Computed values

Ni3Sb (I4/mmm, No. 139) by PET-OMat-S (machine-learned potential) => bulk modulus 165 GPa
C8H24N6NiO4 (P-1) by M08-SO => largest spin moment on one atom 1.672 μB
zinc(II) selenide (I-43m, No. 217) by DFT (LDA) => computed smallest direct gap 1.600 eV [measured: ZnSe (F-43m): band gap = 2.6 eV (300 K)]
Y2Pt4MgGa (P-3m1, No. 164) by DFT-PBEsol => volume 19 Å³ per atom
WIr2Ga (P4/mmm, No. 123) by DFT-PBEsol => lowest optical phonon at the zone centre (negative if imaginary) 99.09 cm⁻¹
3R-molybdenum disulphide by DD-r2SCANH => computed band gap 1.5 eV
C8H9NOS (P-1, No. 2), external pressure of 4.5 GPa by r2SCAN+D3(BJ) => volume 8 Å³ per atom [measured: C8H9NOS (P-1) at ambient pressure: volume = 10.35 Å³/atom (223 K, diffraction)]
Li4PbP2 (R-3m, No. 166) by DFT-r2SCAN => density 3.691 g/cm³, mean distance to the nearest neighbour 2.532 Å, lattice constant a 4.231 Å, lattice constant c 25.85 Å, mean distance from the Pb site to its 2 nearest neighbours 2.671 Å